Calculations on tetragonal intermetallic BaNbMnBi₂ (space group I4̄m2, #119) with DFT-PBE yield a total magnetic moment per atom of 0.41 Bohr magnetons per atom.
With DFT (LDA), we obtain for chalcopyrite ZnSiAs₂ a m_e* of 0.06 m_0.
With HSE06@PBE, we obtain for monoclinic CaHBO₃ (space group P2₁/c, #14) (+1% biaxial strain parallel to (001)) a calculated energy gap of 6.63 eV.
Measurements on AuCu3 (Pm-3m) find a volume of 13.08 Å³/atom (diffraction). With DFT-PBEsol, we obtain for L12 AuCu3 (space group Pm-3m) an average volume per atom of 12.8 Å^3/atom.
With PET-OMAD-S (machine-learned potential), we obtain for rhombohedral Al₇P₄As₃ (space group R3m, #160) (R3m-ordered, unlike-pair fraction 29%) an E − E(R3m order, 43% unlike pairs) of 0.123 meV per atom.
With TPSS, we obtain for AgIn2Sn2 (space group Fmm2) an average volume per atom of 24.6 Å^3/atom.
With MACE-MPA-0 (machine-learned potential), we obtain for hexagonal barium strontium manganese oxide (BaSrMn₂O₆) (space group P6̄m2, #187) (-1.2% [11̄00] uniaxial strain) (remark: not the ground state) an average volume per atom of 13.7 Å^3/atom.
Calculations on rhombohedral lutetium titanium oxide (Lu₄Ti₃O₁₂) (space group R3̄, #148) (4 GPa) with DFT-PBEsol yield an average volume per atom of 10.7 Å^3/atom.